DFT results

At the r2SCAN+rVV10 level, BaCaMnTe3 in Cmcm shows a calculated change in the smallest direct energy gap per unit volumetric strain of 1.85 eV, a fractional change in magnetic moment per fractional change in volume of 0.07 and an inverse volume compressibility of 30.5 GPa.
According to r2SCAN, Mg2InVO6 in #146 has a calculated change in the smallest direct energy gap per unit volumetric strain of -1.21 eV and an inverse volume compressibility of 154 GPa.
When CaSO4 (anhydrite, Cmcm) is measured, the bulk modulus is 56.1 GPa (isotropic polycrystal average). According to r2SCAN, barite-type CaSO4 in Pnma has a calculated change in the smallest direct energy gap per unit volumetric strain of -6.21 eV and an inverse volume compressibility of 51.0 GPa.
According to r2SCAN, brannerite-type CuV2O6 in C2/m has a calculated change in the smallest direct energy gap per unit volumetric strain of 0.52 eV, a fractional change in magnetic moment per fractional change in volume of 0.17 and an inverse volume compressibility of 26.5 GPa.
According to r2SCAN+rVV10, Sr2SiSe4 in #11 has a calculated change in the smallest direct energy gap per unit volumetric strain of -0.29 eV and an inverse volume compressibility of 36.7 GPa.
At the r2SCAN+rVV10 level, Zn4MnTe4Se in #82 shows a calculated change in the smallest direct energy gap per unit volumetric strain of -4.39 eV, a fractional change in magnetic moment per fractional change in volume of 0.08 and an inverse volume compressibility of 52.6 GPa.
According to r2SCAN+rVV10, C6H22N4OS3Sn in #2 has a calculated change in the smallest direct energy gap per unit volumetric strain of 0.05 eV and an inverse volume compressibility of 18.7 GPa.
In the lab, Y2Ti2O7 (Fd-3m) shows a bulk modulus of 170.7 GPa (single crystal, resonant ultrasound spectroscopy). At the r2SCAN level, Y2Ti2O7 in C2/m shows a calculated change in the smallest direct energy gap per unit volumetric strain of -3.26 eV and an inverse volume compressibility of 125 GPa.
According to r2SCAN, MgGaAs in #5 has a calculated change in the smallest direct energy gap per unit volumetric strain of -5.39 eV and an inverse volume compressibility of 54.6 GPa.
At the r2SCAN+U level, SrVO3 in #63 shows a calculated change in the smallest direct energy gap per unit volumetric strain of 1.11 eV, a fractional change in magnetic moment per fractional change in volume of 0.27 and an inverse volume compressibility of 74.9 GPa.
Experimentally, SnS (Pnma) has a bulk modulus of 38.68 GPa (polycrystal, 97% dense, ultrasonic speeds). According to r2SCAN+rVV10, α-SnS in Pnma has a calculated change in the smallest direct energy gap per unit volumetric strain of 2.61 eV and an inverse volume compressibility of 29.2 GPa.
According to r2SCAN, La3Al2RhO9 in #164 has a calculated change in the smallest direct energy gap per unit volumetric strain of -4.32 eV and an inverse volume compressibility of 210 GPa.
At the r2SCAN+U level, monoclinic Ba2CoSi2O7 shows a calculated change in the smallest direct energy gap per unit volumetric strain of -0.33 eV, a fractional change in magnetic moment per fractional change in volume of 0.01 and an inverse volume compressibility of 81.3 GPa.
At the r2SCAN level, matlockite (PbClF) shows a calculated change in the smallest direct energy gap per unit volumetric strain of -1.61 eV and an inverse volume compressibility of 53.7 GPa.
According to r2SCAN+rVV10, TlErSe2 in #166 (remark: 4f levels left out) has a calculated change in the smallest direct energy gap per unit volumetric strain of 0.55 eV and an inverse volume compressibility of 47.6 GPa.
Experiment gives As2Se3 (amorphous) a bulk modulus of 14.37 GPa (298 K, adiabatic). According to r2SCAN+rVV10, As2Se3 in C2/m has a calculated change in the smallest direct energy gap per unit volumetric strain of 0.36 eV and an inverse volume compressibility of 24.0 GPa.
At the r2SCAN level, KBaAsO4 in Pnma shows a calculated change in the smallest direct energy gap per unit volumetric strain of -5.36 eV and an inverse volume compressibility of 52.9 GPa.
At the r2SCAN level, La3AuO6 in #10 shows a calculated change in the smallest direct energy gap per unit volumetric strain of -3.30 eV and an inverse volume compressibility of 116 GPa.
According to r2SCAN+U, AgFe(SeO3)2 in #33 has a calculated change in the smallest direct energy gap per unit volumetric strain of 1.73 eV, a fractional change in magnetic moment per fractional change in volume of -0.01 and an inverse volume compressibility of 52.8 GPa.
Measurements on In2S3 (I41/amd) find a bulk modulus of 57 GPa (powder, 300 K, synchrotron X-ray diffraction in a diamond anvil cell). At the r2SCAN+rVV10 level, gamma-In2S3 shows a calculated change in the smallest direct energy gap per unit volumetric strain of 1.37 eV and an inverse volume compressibility of 33.6 GPa.
According to r2SCAN, Ce3AgSiS7 in #173 has a calculated change in the smallest direct energy gap per unit volumetric strain of 0.62 eV, a fractional change in magnetic moment per fractional change in volume of 0.13 and an inverse volume compressibility of 66.2 GPa.
According to r2SCAN, Al5As3Se3 in #25 has a calculated change in the smallest direct energy gap per unit volumetric strain of 2.33 eV and an inverse volume compressibility of 52.3 GPa.
At the r2SCAN+rVV10 level, ZnInGaTe4 in #82 shows a calculated change in the smallest direct energy gap per unit volumetric strain of -2.16 eV and an inverse volume compressibility of 33.6 GPa.
According to r2SCAN, ZrTa(PO4)3 in R3c has a calculated change in the smallest direct energy gap per unit volumetric strain of -2.61 eV and an inverse volume compressibility of 79.1 GPa.